| crystal | symmetry | system | expt. | method | remark | result |
|---|---|---|---|---|---|---|
| rhombohedral AgNiAsBr | R3m | under 1.5 GPa pressure | - | PBEsol | - | density of states N(E) averaged over approximately EF ± 0.2 eV 0.639 states/eV per atom; avg. Fermi velocity vF 3.366 10⁵ m/s |
| Cd5S2Se2Te | R3m | - | - | RPBE | - | E_form -0.59 eV atom⁻¹ |
| Ta3Al5 | P4/mmm | - | - | PET-OMAD-S (machine-learned potential) | without LO-TO splitting | highest Γ-point phonon frequency 323 cm⁻¹ |
| monoclinic Ge2HfN4 | Cc | biaxially strained by +0.5% in the (100) plane | - | SevenNet-0 (machine-learned potential) | - | E_strain 0.565 meV atom⁻¹; ⟨σ∥⟩ (tension positive) 1.481 GPa |
| GaAlN2 | Pm | -1.5% biaxial strain in the (100) plane | - | PBE | - | computed energy gap 1.85 eV |
| trigonal ordered Sn0.5Si0.5C | P3m1 | - | - | MACE-MPA-0 (machine-learned potential) | - | average volume per atom 13.4 Å³ per atom |
| monoclinic AuCu2Sn3 | Cm | biaxially strained by +1.5% in the (001) plane | - | LDA | - | density of states N(E) averaged over approximately EF ± 0.4 eV 0.370 states/eV per atom |
| monoclinic ordered ZnS0.75Se0.25 | Pm | - | - | PBEsol | - | average volume per atom 20.0 Å³ per atom |
| orthorhombic Ca2GaGe | Amm2 | - | - | PBEsol | - | mass density 3.733 g/cm³; average nearest-neighbour interatomic distance 2.839 Å; unit cell dimension a 4.105 Å; unit-cell edge length b 4.397 Å; cell length c 10.97 Å; mean distance between the germanium site and the 2 closest atoms 2.576 Å |
| tetragonal Cu2NiPbS4 | I-4 | -0.8% axial strain in the [001] direction | - | PBEsol | - | average volume per atom 19.1 Å³ per atom |
| tetragonal LaOF | - | - | - | r²SCAN | doubtful: the cell is unstable against strain in DFT | elastic stiffness coefficient c11 143.7 GPa; elastic stiffness coefficient c12 26.04 GPa; elastic stiffness coefficient c13 71.84 GPa; elastic stiffness coefficient c33 175.9 GPa; elastic stiffness coefficient c44 0.06 GPa |
| hexagonal Ba | P6/mmm | - | Ba (Im-3m): density 3.6 g/cm³ (298 K, from structural data) | PBEsol | - | mass density 3.964 g/cm³; average nearest-neighbour interatomic distance 3.837 Å; unit cell dimension a 4.161 Å; cell length c 3.837 Å; shortest interatomic distance involving Ba 3.837 Å |
| hexagonal ordered W0.5Mo0.5Se2 | P-6m2 | biaxially strained by -1.2% in the (0001) plane | - | rev-vdW-DF2 | - | mh* (harmonic average over directions) 1.012 m0; E_strain 4.169 meV atom⁻¹; ⟨σ∥⟩ (tension positive) -2.705 GPa |
| cubic ScNi2In | Fm-3m | - | - | PBE | - | ΘD (elastic) 354.7 K |
| cubic CdCo3O4 | Pm-3m | - | - | PET-OMat-S (machine-learned potential) | not the ground state | average volume per atom 11.1 Å³ per atom |
| antifluorite Na2O | - | shear strain of +4.5% between the [001] and [110] directions | - | MACE-MPA-0 (machine-learned potential) | - | E_strain 1.861 meV atom⁻¹; σ_shear 0.910 GPa |
| orthorhombic TiTa2Si6 | C222 | - | - | PW91 | - | average volume per atom 14.6 Å³ per atom |
| rhombohedral BaTiO3 | R3m | +3% equibiaxial strain in (0001), other strain components zero | - | MACE-MPA-0 (machine-learned potential) | - | E_strain 19.61 meV atom⁻¹; ⟨σ∥⟩ (tension positive) 7.063 GPa |
| Ga6N5P | P3m1 | +2% biaxial strain in the (0001) plane | - | GFN1-xTB (tight binding) | - | E_strain 6.082 meV atom⁻¹; ⟨σ∥⟩ (tension positive) 3.247 GPa |
| cubic ZrCoBi | F-43m | biaxially strained by +3% in the (110) plane | - | GLLB-SC | - | computed energy gap 1.01 eV |
| cubic RhAl3 | Pm-3m | -1% axial strain in the [111] direction | - | rev-vdW-DF2 | - | computed energy gap 0.00 eV |
| hexagonal CoPt | P63/mmc | nonmagnetic calculation | - | PBEsol | - | density of states N(E) averaged over approximately EF ± 0.4 eV 2.266 states/eV per atom |
| rhombohedral HfSn3S8 | R-3m | - | - | MACE-MPA-0 (machine-learned potential) | - | average volume per atom 24.0 Å³ per atom |
| Tm2MnB2 | Pnma | - | - | PBE | 4f levels left out | computed k-mesh bandgap (can be wider than the actual bandgap, values under 0.1 eV given as 0) 0.00 eV |
| hexagonal CoCu | P63/mmc | - | - | PBEsol | - | mass density 9.369 g/cm³; average nearest-neighbour interatomic distance 2.455 Å; unit cell dimension a 2.455 Å; cell length c 8.317 Å; mean distance between the copper site and the 12 closest atoms 2.486 Å |
| ScNbO4 | P-4m2 | - | ScNbO4 (P2/c): optical gap 4.8 eV (from a fit with excitons, not a Tauc plot, at room temperature, by diffuse reflectance, on a powder) | GW (G0W0 from PBE) | - | computed Eg^dir 3.221 eV |
| monoclinic Li2NiHfS4 | P2/m | - | - | PBE | doubtful: it includes the strain energy of another functional's geometry | E_form -1.12 eV atom⁻¹ |
| NaLiIn2Te2 | P-3m1 | - | - | PET-OMat-S (machine-learned potential) | - | lowest Γ-point phonon frequency excluding acoustic modes (imaginary reported as negative) 54.34 cm⁻¹ |
| hexagonal Pt2Si | P63/mmc | under 10 GPa pressure | - | LDA+SOC | - | density of states N(E) averaged over approximately EF ± 0.2 eV 0.424 states/eV per atom |
| rhombohedral BePdF6 | R-3 | biaxially strained by -3.6% in the (0001) plane | - | PBE | - | strain along the (0001) plane normal 2.344 % |
| hexagonal Li3Sb | - | - | volume 19.88 Å³/atom (diffraction) | PBE | - | average volume per atom 19.8 Å³ per atom |
| tetragonal ordered In0.5Al0.5P0.5Sb0.5 | P-4m2 | at the lattice parameters of InAlAsSb | - | r²SCAN | - | average nearest-neighbour interatomic distance 2.597 Å; mean distance between the phosphorus site and the 4 closest atoms 2.569 Å |